Simulation summary

Task: estimate the GGA-PBE result for CaInAl2As (P3m1, #156).
Answer: a-axis length 4.379 Å and cell parameter along the c axis 7.396 Å

Task: estimate the GGA-PBEsol result for the RuRh (11-20) surface (P-6m2, #187) (6.7 Å slab).
Answer: work function 4.6 eV

Task: estimate the HSE06@PBE result for MgPb4SnSe6 (P2/m).
Answer: calculated VBM–CBM gap 0.4 eV

Task: estimate the DFT-LDA result for theta-Al2Cu.
Answer: density of electronic states g(E) within roughly 0.2 eV on either side of the Fermi level 0.338 states/eV per atom

Task: estimate the GGA-PBEsol result for the GaSb (100) surface (I-4m2, #119) (10.9 Å slab).
Answer: calculated VBM–CBM gap 0.0 eV
In experiments on bulk GaSb (zincblende, F-43m), the band gap is 0.81 eV (4 K).

Q: What does vdW-DF-cx give for the (10-10) surface of ZrTa2C3 (P-3m1) (11.0 Å film)?
A: The work function is 4.2 eV.

Q: What does GGA-PBE give for ordered PtGe0.5Si0.5 (Pmn21, #31) (remark: doubtful: it includes the strain energy of another functional's geometry)?
A: The heat of formation is -0.6 eV/atom.

Task: estimate the GGA-PBE result for ordered Ga0.5Al0.5P (R3m, #160).
Answer: mean high-frequency relative permittivity 9.341 and directionally averaged long-wavelength refractive index 3.056

Task: estimate the GGA-PBE result for the Hf2TiMoC4 (010) surface (C2/m, #12) (6.3 Å slab).
Answer: density of electronic states g(E) within roughly 0.2 eV on either side of the Fermi level 0.396 states/eV per atom

Q: What does SevenNet-0 (machine-learned potential) give for a vanadium dopant on a Ta site in TaNbWP3 (P3m1, #156) (1 in every 4 substituted)?
A: The substitution energy E_sub is 0.3 eV.

Q: What does PET-OMAD-S (machine-learned potential) give for beta-MoGe2?
A: The cell volume per atom is 15 Å³/atom.
Experiment gives MoGe2 (Pnma) a volume of 15.65 Å³/atom (diffraction).

Task: estimate the GGA-PBEsol result for a V_Te[0] center in ordered NaLiTe0.5Se0.5 (R3m, #160) (24-atom supercell, referenced to the pure elements).
Answer: formation energy 3.0 eV